DFT results

A germanium dopant on a silicon site (GeSi) (site 1 of 3) in strontium gallium silicide (Sr<sub>4</sub>GaSi<sub>3</sub>) (Pmm2, orthorhombic) (1/12 substitution) was studied in SG4 (remark: doubtful: it includes the strain energy of another functional's geometry), where its substitutional energy equals -0.28 eV.
Within vdW-DF3-opt2, a (001)-oriented surface of barium platinum phosphide (Ba<sub>4</sub>PtP) (C2/c, monoclinic) (12.7 Å slab) is found to have a density of electronic states g(E) within roughly 0.2 eV on either side of the Fermi level of 0.968 states/eV per atom.
A 2D sheet of lithium zinc chloride (LiZnCl<sub>3</sub>) (C2/m, monoclinic) (1 layer thick) was studied in vdW-DF-cx, where its E<sub>vac</sub> − E<sub>CBM</sub> equals 3.16 eV.
Zr8AlIn3 (Imm2) was studied in PBEsol, where its cell volume per atom equals 21.2 A^3/atom.
Within LDA, neutral copper on the hafnium site (CuHf) in Hf-Cu-Al compound HfCu<sub>4</sub>Al (F-43m, cubic) (48-atom cell, μ<sub>i</sub> = μ<sub>i</sub>(pure element)) (remark: doubtful: it includes the strain energy of another functional's geometry) is found to have a defect formation enthalpy ΔH<sub>f</sub> of 0.63 eV.
A neutral vacant magnesium site (Va_Mg) in orthorhombic MgCuO₂ (Cmme, #67) (periodic cell with 32 atoms) was studied in r2SCAN, where its density of electronic states g(E) within roughly 0.4 eV on either side of the Fermi level equals 0.230 states/eV per atom.
Zr4Co7Ge3Si3 (R3m) was studied in AM05, where its density of electronic states g(E) within roughly 0.4 eV on either side of the Fermi level equals 0.530 states/eV per atom.
A phosphorus dopant on an arsenic site (PAs) (site 2 of 2) in Y<sub>4</sub>SiAs<sub>2</sub>Se (I-4m2, tetragonal) (1/8 substitution) was studied in PBEsol, where its substitutional energy equals -0.19 eV.
Within r²SCANh, a tantalum dopant on a zinc site (TaZn) in chalcopyrite ZnGeAs<sub>2</sub> (1/8 substitution) (remark: doubtful: the k-mesh, or the interpolation on it, may be too coarse) is found to have a net spin magnetisation per cell of 1 μB and a maximum local spin moment of 0.583 μB.
Within r²SCAN+SOC, a (0001)-oriented surface of Ta-Nb compound Ta<sub>4</sub>Nb<sub>3</sub> (R-3m, rhombohedral) (13.2 Å slab) is found to have a surface formation energy of 2.89 J m⁻².
the CoI<sub>2</sub>O<sub>6</sub> (001) surface (P2<sub>1</sub>, monoclinic) (9.3 Å slab) was studied in HSE12, where its calculated energy band gap equals 5.16 eV. In the lab, bulk CoI2O6 (P21) shows a band gap of 3.7 eV (powder, optical absorption edge).
Within WC, barium copper cobalt fluoride (BaCuCoF<sub>6</sub>) (C2, monoclinic) (remark: doubtful) is found to have a calculated widest band gap in the vicinity of the Fermi level of 0.980 eV.
Within HSEsol, a tellurium dopant on a selenium site (TeSe) (site 1 of 2) in a sheet of Ge<sub>4</sub>SSe<sub>3</sub> (x_Te = 8.33%) is found to have an E<sub>vac</sub> − E<sub>CBM</sub> of 3.14 eV.
YSeF (P-6m2, hexagonal) was studied in PBEsol, where its compression modulus equals 100 GPa.
Within HSE12, the (100) surface of Zr2PtSi2 (Immm) (5.7 Å film) is found to have a density of electronic states g(E) within roughly 0.2 eV on either side of the Fermi level of 0.439 states/eV per atom.
the Au-Cu-Ni-Sn compound AuCuNi<sub>3</sub>Sn<sub>2</sub> (Cm, monoclinic) was studied in PET-OMat-S (machine-learned potential), where its compression modulus equals 111 GPa.